Computed values

GGA-PBEsol gives GaIn2Ag3Pd3Pt3 (Cmm2) a DOS within ~0.4 eV of EF of 0.292 states/eV per atom.
SevenNet-0 (machine-learned potential) gives Bi2InTlO8 (C2/m) a θD^el of 158.6 K.
r2SCAN meta-GGA gives Cd4AuZr (P6/mmm) a DOS within ~0.2 eV of EF of 0.471 states/eV per atom.
DFT-LDA gives Ti4Si2CN (P-3m1) a volume of 12 Å³/atom.
HSE06 hybrid DFT predicts that Al2InN3 (Imm2) (+1% biaxial strain in the (010) plane) has a calculated band gap of 2.9 eV.
GGA-PBEsol predicts that Pt6WTi (P-6m2) has a ΔEf of -0.6 eV/atom.
HSE06 hybrid DFT gives HgAu2SiS3Te (Cm) (+1.5% biaxial strain in the (001) plane) a calculated band gap of 1.0 eV.
r2SCAN meta-GGA gives In5CuZr (P4/mmm) a volume of 22 Å³/atom.
DD-r2SCANH predicts that IrNaTl2F6 (Fm-3m) has a calculated band gap of 5.5 eV.
HSE06 hybrid DFT predicts that CaNi2Al (R-3m) (on the lattice of CaNi2Ga) has a DOS within ~0.2 eV of EF of 0.475 states/eV per atom and an average vF of 5.933 10⁵ m/s.
Experimentally, Zn3V2O8 (Cmce) has a band gap of 2.96 eV (powder, UV-vis absorption edge with integrating sphere). HSE06 hybrid DFT predicts that Zn3V2O8 (Cmce) has a calculated band gap of 4.5 eV.
r2SCAN meta-GGA gives Sc4SiGe3 (Cm) a ρ of 4.700 g/cm³, a mean nearest-neighbor separation of 2.653 Å, a unit cell dimension a of 8.027 Å, a lattice parameter b of 7.474 Å, a cell length c of 5.402 Å and a lattice parameter β (conventional cell) of 111.8 °.
r2SCAN meta-GGA predicts that AlAg2Pd2 (I4/mmm) (+3% shear strain between [100] and [001]) has a mean nearest-neighbor separation of 2.672 Å, a minimum distance from Pd to its nearest neighbors of 2.555 Å and a d_max from Pd to its first coordination shell of 3.080 Å.
WC gives ZrWN2 (P-6) a DOS within ~0.4 eV of EF of 0.173 states/eV per atom.
GGA-PBEsol predicts that CdZn3Mg2Se2Te4 (C2) has a volume of 28 Å³/atom.
r2SCAN meta-GGA gives AuSr2 (Pnnm) (remark: without LO-TO splitting) a highest Γ-point phonon frequency of 129 1/cm.